Simulation summary

OFR2 gives SiTe₂ in #205 (-0.8% uniaxial deformation along [111]) a mean atomic volume of 25 Å3/atom. PBEsol predicts that Ba₂Cu₂PBiO in #8 has a heat of formation of -0.9 eV atom⁻¹. SCAN gives cubic perovskite TlMnF₃ a largest on-site spin moment of 4.571 μB. When it is measured, the ordered moment is 4.9 μB (for Mn, neutron powder diffraction). PBEsol+SOC predicts that Rb2NaFeBr6 in Fm-3m (remark: not the ground state) has a magnetic moment per atom of 0.5 μB per atom. PET-OMat-S (machine-learned potential) gives NaRhS₂ in #164 a second-order elastic constant C44 of 24.81 GPa, a ν_H of 0.283, a longitudinal wave velocity of the polycrystalline aggregate of 5.119 km/s, a speed of sound (shear waves, polycrystal) of 2.814 km/s and a Debye temperature from elastic wave velocities of 355.0 K. HSE06 predicts that CoOF in #92 (parallel spin alignment) (remark: doubtful) has a calculated band gap of 0.7 eV. LDA gives ordered Ga₀.₂₅Sc₀.₇₅N in #44 a calculated band gap of 1.1 eV. r2SCAN gives In₇Te in #225 (-1.5% uniaxial deformation along [110]) (remark: doubtful: the k-mesh, or the interpolation on it, may be too coarse) a crystallographic density D_x of 6.982 g/cm3, an avg. NN distance r_NN of 3.349 Å, a minimum first-shell distance around In of 3.349 Å, a d_max from In to its first coordination shell of 3.411 Å and an average strain perpendicular to the loading direction of 0.565 %. SCAN gives La3ZrIr2Rh2 in P4mm a D(E) averaged from about 0.2 eV below to about 0.2 eV above E_F of 0.544 states/eV per atom. r2SCAN predicts that TiNb₃CN₃ in #156 (+1.6% equibiaxial strain in (0001)) has a strain component in the direction normal to (0001) of -1.885 %. PBEsol gives Mo4AlGeC2 in P-6m2 (-2.4% biaxial strain in the (10-10) plane) a mean atomic volume of 13 Å3/atom. PET-OMat-S (machine-learned potential) gives Hf₂Si₅C₇ in #160 a mean atomic volume of 12 Å3/atom. WC gives In2Ge in Fm-3m a lowest Γ-point phonon frequency excluding acoustic modes (imaginary reported as negative) of 99.84 1/cm. PBEsol predicts that CuZnHgBSe4 in I-4 (remark: doubtful: the gap is so narrow that the bands may be inverted) has a hole effective mass (harmonic mean over directions) of 0.183 m0. MACE-MPA-0 (machine-learned potential) gives BaYTi₂O₆ in #123 a heat of formation of -3.2 eV atom⁻¹. r²SCAN+SOC gives Y₂GeC in #194 a mean atomic volume of 21 Å3/atom. r²SCAN+D3(BJ)+SOC gives FeMgSe in #164 a D(E) averaged from about 0.2 eV below to about 0.2 eV above E_F of 0.410 states/eV per atom, a largest on-site spin moment of 2.746 μB and a largest orbital moment magnitude on any atom of 0.046 μB. PBEsol gives Sr₂CuCrO₃S in #59 (parallel spin alignment) a largest on-site spin moment of 2.666 μB. rev-vdW-DF2 gives CsAu in #221 (pressure: 4 GPa) a calculated smallest valence-to-conduction band gap at the same k-point of 0.984 eV. PBEsol+DMFT gives Hf₂TiGe in #63 a max. long-lived d moment (PM state) of 0.333 μB, a largest instantaneous d-electron local moment of 1.655 μB and a quasiparticle mass enhancement factor m*/m_b of 1.194. PBEsol gives V₄CuAgGa₂ in #6 a heat of formation of -0.1 eV atom⁻¹. DD-r²SCANH gives C₁₄H₂₄N₂NiO₁₅P₄ in #15 (pressure: 1 GPa) a calculated band gap of 5.4 eV. PBEsol gives Ga₂Al₄P₃As₃ in #6 (-1% equibiaxial strain in (001)) a hole effective mass (harmonic mean over directions) of 0.239 m0, a total energy per atom referenced to zero strain of 2.426 meV/atom and an average in-plane stress (tensile positive) of -1.779 GPa. LDA predicts that RbGaHf₂O₆ in #123 (+4.5% biaxial strain in (110), no Poisson relaxation) has a calculated smallest valence-to-conduction band gap at the same k-point of 1.551 eV.